First-principles data

In4Al3N2Sb5 (space group R3m) by r2SCAN meta-GGA => volume 26.7 Å³ per atom
Zn4Mg6Sr (space group P-6m2) by MACE-MPA-0 (machine-learned potential) => volume 21.6 Å³ per atom
YGe3 (space group Cmcm), -1% isotropic strain within the (100) plane by GGA-PBEsol => volume 19.8 Å³ per atom
SnCo2Ni5 (space group I4/mmm), 10 GPa by r2SCAN meta-GGA => volume 11.1 Å³ per atom
iridium tetrafluoride (space group Fdd2), -1% isotropic strain within the (100) plane by r2SCAN meta-GGA => volume 12.6 Å³ per atom
Cs2CaSnO4 (space group P2/m) by GGA-PBEsol => volume 17.2 Å³ per atom
C14H14N4O6 (space group P-1), under uniaxial strain of +1.2% in the [010] direction by rVV10 => volume 8.8 Å³ per atom [expt.: unstrained C14H14N4O6 (P-1): volume 9.09 Å³/atom (100 K, diffraction)]
Al2CuAgHg4 (space group R-3m) by GGA-PBEsol => volume 18.7 Å³ per atom
thallium hexachlorostannate (space group Fm-3m), -0.75% isotropic strain within the (001) plane by PET-OMat-S (machine-learned potential) => volume 29.9 Å³ per atom [expt.: unstrained Tl2SnCl6 (Fm-3m): volume 27.53 Å³/atom (diffraction)]
CdNaI3 (space group R-3) by PET-OMat-S (machine-learned potential) => volume 38.3 Å³ per atom
Cu5AgP (space group P4/mmm), -1.2% isotropic strain within the (100) plane by vdW-DF2 => volume 15.1 Å³ per atom
Al5Fe (space group P-62m), without spin polarization by GGA-PBEsol => volume 14.2 Å³ per atom